With PET-OMat-S (machine-learned potential), we obtain for rhombohedral AlF3 (+1% biaxial strain in the (0001) plane) a mean atomic volume of 11.8 Å^3/atom. Experimentally, unstrained AlF3 (R-3c) has a volume of 10.92 Å³/atom (diffraction). Calculations on InBN2 [R3m] with rSCAN yield a mean atomic volume of 10.5 Å^3/atom.